HSE12s run on Pb2SnS3 in Immm finished: volume per atom = 26 A^3/atom
PBEsol run on orthorhombic tantalum(V) oxide (Ta₂O₅) in Pmmn, biaxially strained by +0.8% in the (100) plane finished: volume per atom = 14 A^3/atom [experiment: unstrained Ta2O5 (Pmmm): volume = 12.73 Å³/atom (diffraction)]
PBEsol run on trigonal B₃P₂Sb in P3m1, biaxially strained by -0.5% in the (0001) plane finished: volume per atom = 13 A^3/atom
HSE06 run on orthorhombic AlInB₂P₄ in Pmm2, at a pressure of 2.5 GPa finished: lattice parameter a = 3.497 Å, lattice parameter b = 7.001 Å, length of lattice vector c = 5.345 Å, crystal density = 3.646 g/cm^3, ⟨dNN⟩ = 2.125 Å, minimum distance from B to its nearest neighbors = 2.031 Å